AsCdCs (P-6m2) by r2SCAN+rVV10 → cell volume per atom 34.2 Å³/atom
CaGe(BO3)2 (P-31c) by r2SCAN → ρ 3.81 g/cm³, energy relative to competing phases 12 meV/atom, cohesive energy Ec 6.13 eV atom⁻¹
Al3B4Be2 (P-3m1) by r2SCAN → cell volume per atom 9.2 Å³/atom
CGd3In (Pm-3m) by r2SCAN → compression modulus 76 GPa
cubic magnesium silicide by HSEsol → cell volume per atom 20.9 Å³/atom [measured: volume 21.34 Å³/atom (diffraction)]
GeKO5Os (C2/c) by r2SCAN → largest atomic magnetic moment 1.06 μB, magnetic polarization J 0.00 T, energetic preference for ferromagnetism over the lowest-lying alternative ordering -268 meV per magnetic atom
NaTe (P63/mmc) by PBE → magnetic moment 0.00 μB/atom
YbSBr (Pmmn) by r2SCAN+rVV10 (remark: the magnetic order is undecided) → largest atomic magnetic moment 0.76 μB, magnetic polarization J 0.00 T, Fermi-level spin polarization magnitude 0.0 %, energetic preference for ferromagnetism over the lowest-lying alternative ordering -3 meV per magnetic atom